Calculated properties

Compound; Space group; Case; Functional; Remark; Result; experimental value
Zn3Cd3S2Se2Te2; Pm; superlattice with a 1 + 1 repeat; vdW-DF-cx; -; volume 26.6 A^3/atom; -
ordered In0.5Ga0.5S; -; 2D slab, bilayer, 180° twist, S above a hollow site; DFT-LDA; doubtful; ionization potential (IP) 5.87 eV; -
GaCBr; -; 2D slab, bilayer, 0° twist, Br atop Br; PBE+D3(BJ)+SOC; -; E_vac − EF 5.50 eV; -
WSeS; P-6m2; superlattice with a 2 + 2 repeat; GFN1-xTB (tight binding); -; reciprocal of the direction-averaged inverse hole effective mass 1.159 m_0; -
CoPt; P4/nmm; 2 + 2 superlattice; PET-OMat-S (machine-learned potential); -; heat of formation -0.06 eV per atom; CoPt (P4/mmm): formation enthalpy -25 kJ/mol, or -0.13 eV/atom (thermochemical compilation)
GeZrO4; Pc; -; GGA-PBEsol; -; "average electronic part of the relative permittivity 5.019; long-wavelength refractive index n∞ averaged over polarisation directions 2.240"; -
In2GaSb3; I-4m2; -; DFT-LDA; -; volume 31.3 A^3/atom; -
GaSb; -; 2D slab, double layer, interlayer rotation 180°, Sb–Sb eclipsed across the interface; r2SCAN+D3(BJ); -; "unit cell dimension a 3.484 Å; mean nearest-neighbour distance 2.750 Å; thickness between the outermost atoms 15.26 Å; centre-to-centre interlayer spacing 9.548 Å"; -
GeSi2; I41/amd; -; GGA-PBEsol; -; heat of formation 0.01 eV per atom; -
In3GaAl2Sb3As3; Pm; superlattice with a 2 + 2 repeat; GGA-PBEsol; -; heat of formation -0.15 eV per atom; -
TaVC2; P-6m2; -; r²SCAN; -; magnetization M 0.37 μB per atom; -
Fe2SiP; Pmc21; -; GGA-PBEsol; -; density of states within about 0.4 eV of the Fermi energy 0.738 states/eV per atom; -
ordered Mg0.5Zn0.5Se; Pmc21; superlattice with a 1 + 1 repeat; DFT-LDA; -; CBM effective mass 0.14 m_0; -
FeNiSeTe; P-6m2; superlattice with a 4 + 4 repeat; RPBE; -; "density of states within about 0.4 eV of the Fermi energy 0.929 states/eV per atom; spin polarisation near the Fermi level -30.50 %; largest atomic spin magnetic moment 2.446 μB"; -
CrFeCN; P3m1; superlattice with a 4 + 4 repeat; PET-OMat-S (machine-learned potential); -; volume 9.7 A^3/atom; -
ordered Sn0.5Ge0.5Te0.5Se0.5; Pm; -; rev-vdW-DF2; doubtful; CBM effective mass 0.19 m_0; -
Ta2Nb2AsP3; Pm; 2 + 2 superlattice; GGA-PBE; -; density of states within about 0.4 eV of the Fermi energy 0.237 states/eV per atom; -
TiSSe; -; 2D slab, bilayer, parallel stacking, Se over S; PBE+D3(BJ); -; "unit cell dimension a 3.422 Å; mean nearest-neighbour distance 2.453 Å; thickness between the outermost atoms 9.344 Å; centre-to-centre interlayer spacing 6.346 Å"; -
BiInSeTe2; -; sheet, two layers, turned 180°, Te over In; PBE+D3(BJ); -; "unit cell dimension a 4.226 Å; mean nearest-neighbour distance 2.960 Å; thickness between the outermost atoms 16.75 Å; centre-to-centre interlayer spacing 9.820 Å"; -
IrO2; -; 2D slab, double layer, interlayer rotation 180°, O–O eclipsed across the interface; r2SCAN+D3(BJ); -; "density of states within about 0.2 eV of the Fermi energy 0.806 states/eV per atom; bilayer E_bind per unit area 0.249 J m⁻²"; -
PdPtAu2; P-6m2; 3 + 3 superlattice; GGA-PBEsol; doubtful; density of states within about 0.4 eV of the Fermi energy 0.652 states/eV per atom; -
half-Heusler TiPtGe; F-43m; -; GGA-PBE; -; reciprocal of the direction-averaged inverse hole effective mass 0.652 m_0; -
CsSnBrI2 perovskite; P4/mmm; -; LAK; doubtful: it includes the strain energy of another functional's geometry; heat of formation -1.26 eV per atom; -
BiSbSeTe2; -; 2D slab; PBEsol+D3; doubtful; CBM depth below vacuum 4.21 eV; -
NiBr2; -; sheet; rSCAN; -; magnetization M 0.67 μB per atom; -
Co2Pd2BiSbAs2; Pmm2; superlattice with a 2 + 2 repeat; r²SCAN; -; density of states within about 0.4 eV of the Fermi energy 0.618 states/eV per atom; -
PdCuInBi; P3m1; -; GGA-PBEsol; -; heat of formation -0.17 eV per atom; -
CoCu; P4/mmm; superlattice with a 3 + 3 repeat; GGA-PBE; -; "density 8.888 g cm⁻³; mean nearest-neighbour distance 2.489 Å; unit cell dimension a 2.511 Å; unit cell dimension c 10.88 Å; average distance from Cu to its 12 nearest neighbors 2.555 Å; average distance from Co to its 12 nearest neighbors 2.504 Å"; -
InSbSe2Te; -; 2D slab; RPBE+D3; doubtful; CBM depth below vacuum 4.88 eV; -
ordered HgS0.5Se0.5; P-4m2; -; GGA-PBE; doubtful; heat of formation -0.16 eV per atom; -
ordered ZnS0.5Te0.25Se0.25; P-4m2; superlattice with a 2 + 2 repeat; SevenNet-l3i5 (machine-learned potential); -; heat of formation -0.67 eV per atom; -
PdNiTe4; P2/m; -; GGA-PBE; -; density of states within about 0.4 eV of the Fermi energy 0.506 states/eV per atom; -